First-principles data

Li2TiMoO4 (P-6m2) by SevenNet-l3i5 (machine-learned potential) → volume 10 Å³ per atom
orthorhombic SiSe2 (Ibam) by PET-MAD-S 1.6+D3(BJ) (machine-learned potential) → volume 28 Å³ per atom [experimental value: volume 28.25 Å³/atom (diffraction)]
SnGeBi2Te5 (R3m, #160), (0001) plane strained biaxially by +2.4% by rev-vdW-DF2 → volume 34 Å³ per atom
Pb3Cd2Se5 (C2/m, #12), (001) plane strained biaxially by -2% by PBEsol → volume 25 Å³ per atom
Sc3InN4 (I4/mmm), -1% biaxial strain in the (001) plane by PET-MAD-S 1.6 (machine-learned potential) → volume 12 Å³ per atom
NbSSe (P3m1, #156) by PBE+D3(BJ) → volume 20 Å³ per atom
Ca2Hg3Sn (R-3m, #166) by PBE → volume 27 Å³ per atom
Mn2SeTe (P2/m), +1.5% uniaxial strain along [001] by PBE → volume 22 Å³ per atom
TaWGeSi3 (Amm2) by r2SCAN → volume 14 Å³ per atom
SnGeSi2O8 (P2/m), -0.75% biaxial strain in the (001) plane by SevenNet-l3i5 (machine-learned potential) → volume 9 Å³ per atom
trigonal Te (P3121), +1% biaxial strain in the (0001) plane by r2SCAN+D4 → volume 35 Å³ per atom [experimental value: unstrained Te (P3121): volume 33.94 Å³/atom (diffraction)]
InGa2AlO6 (R3, #146), R3 configuration, 23% heteroatomic pairs by PBEsol → volume 10 Å³ per atom
Co2V4Si5 (Ibam, #72) by PBE → volume 12 Å³ per atom
ordered AlP0.5As0.5 (P-4m2, #115), uniaxial strain ε = +2% along [110] by PBE → volume 22 Å³ per atom
WMo3S2Se6 (Cm, #8), (100) plane strained biaxially by -1.5% by PBE+D3(BJ) → volume 19 Å³ per atom
hcp palladium (P63/mmc, #194), 6 GPa by LDA → volume 14 Å³ per atom [experimental value: Pd (Fm-3m) at ambient pressure: volume 14.71 Å³/atom (diffraction)]